Computed values

crystal	symmetry	expt.	method	cell volume per atom [Å³ per atom]
Ag3Sn5P6	#217	-	DFT-r2SCAN	23
Mg7GeSe2S6	#225	-	r2SCAN+rVV10	19
indium orthophosphate (InPO4)	#14	InPO4 (Cmcm): volume 11.75 Å³/atom (diffraction)	r2SCAN+rVV10	13
trirutile magnesium antimonate	-	volume 10.97 Å³/atom (diffraction)	r2SCAN+rVV10	11